Simulation summary

formula, symmetry, method, remark, result, measured
CsPSe4, C2/m, r2SCAN+rVV10, -, O2 uptake by weight in the first reaction step 3.3 %, -
PdBrCl, "P21/m, monoclinic", G0W0 from r2SCAN (with r2SCAN's spin-orbit coupling added), -, computed direct QP gap (G₀W₀+SOC) 2.45 eV; lowest direct bandgap relative to the fundamental bandgap (one-shot GW with spin-orbit interaction) 0.32 eV, -
La10Pb3I4, "P31m, trigonal", DFT-r2SCAN, -, magnetic moment per atom 0.00 μB per atom, -
PdPtF6, "P-31c, trigonal", DFT-PBE, -, magnetic moment per atom 0.00 μB per atom, "PdPtF6 (LiSbF6 type, R-3): saturation moment per atom = 0.212 μB (4.2 K, magnetization vs 1/H)"
CsMnCl3, Pm-3m, DFT-PBE, -, largest site-resolved magnetic moment 4.32 μ_B; net magnetization 0.00 T; energy of the lowest non-ferromagnetic order relative to the ferromagnetic state -86 meV per magnetic atom, -
CsCuCdSe2, "I-4m2, tetragonal", DFT-r2SCAN, -, O2 uptake by weight in the first reaction step 1.1 %, -
CaAl12O19, P63/mmc, DFT-HSE06, -, magnetic moment per atom 0.00 μB per atom, -
Ag2WS4 (silver tetrathiotungstate), "P-42c, tetragonal", DFT-r2SCAN, -, magnetic moment per atom 0.00 μB per atom, -
Li4Mg2AlSi, "P-4m2, tetragonal", DFT-HSE06, -, computed E_gap 0.00 eV, -
RhO2H, P213, r2SCAN+rVV10, -, cell volume per atom 7.7 Å^3/atom, -
EuRe2, "P63/mmc, hexagonal", DFT-r2SCAN, -, crystallographic density Dx 15.32 g/cc; energy relative to the most stable decomposition products 200 meV per atom; E_coh 5.55 eV atom⁻¹; electronic DOS g(EF) 1.07 per eV per atom, -
Mn2Ni3Ge, "R-3m, rhombohedral", DFT-r2SCAN, -, crystallographic density Dx 7.92 g/cc; E_coh 4.35 eV atom⁻¹; electronic DOS g(EF) 0.62 per eV per atom, -
NaMnCl3, Pnma, r2SCAN+U, -, largest site-resolved magnetic moment 4.49 μ_B; net magnetization 0.00 T; energy of the lowest non-ferromagnetic order relative to the ferromagnetic state -28 meV per magnetic atom, -
KNaS, Pnma, DFT-r2SCAN, -, cell volume per atom 24.9 Å^3/atom, -
DyCuSb2, P4/nmm, DFT-r2SCAN, 4f moments left out, magnetic moment per atom 0.00 μB per atom, -
LaY6Pd3, P63mc, DFT-PBE, -, computed E_gap 0.00 eV, -
CaGeIrO6, "P312, trigonal", DFT-r2SCAN, the magnetic order is undecided, largest site-resolved magnetic moment 1.07 μ_B; net magnetization 0.00 T, -
LiF (lithium fluoride), "Fm-3m, cubic", DFT-PBE, -, bulk modulus B0 67 GPa, "bulk modulus = 66.5 GPa (powder, equation-of-state fit, energy-dispersive X-ray diffraction)"
UB4, P4/mbm, DFT-PBE, -, magnetic moment per atom 0.00 μB per atom, -
NiCr2O4 (nickel(II) chromite), "Imma, orthorhombic", DFT-r2SCAN, -, largest site-resolved magnetic moment 2.38 μ_B; net magnetization 0.16 T; energy of the lowest non-ferromagnetic order relative to the ferromagnetic state -87.9 meV per magnetic atom, "NiCr2O4 (Fddd): ordered moment = 1.83 μB (for Ni, 2 K, neutron powder diffraction); NiCr2O4 (spinel, Fd-3m): saturation moment per atom = 0.0457 μB"
CaCu3Cr4O12, Im-3, DFT-r2SCAN, -, crystallographic density Dx 5.57 g/cc; energy relative to the most stable decomposition products 25 meV per atom; E_coh 4.99 eV atom⁻¹; electronic DOS g(EF) 0.58 per eV per atom, -
Rb2NiPdF6, "Fm-3m, cubic", r2SCAN+U, -, computed direct band gap 2.29 eV, -
InTiCl3, "C2/m, monoclinic", r2SCAN+U+rVV10, -, crystallographic density Dx 3.47 g/cc, -
Ta2Re2Ga, "R-3m, rhombohedral", DFT-r2SCAN, -, crystallographic density Dx 16.84 g/cc; energy relative to the most stable decomposition products 190 meV per atom; E_coh 7.00 eV atom⁻¹; electronic DOS g(EF) 0.65 per eV per atom, -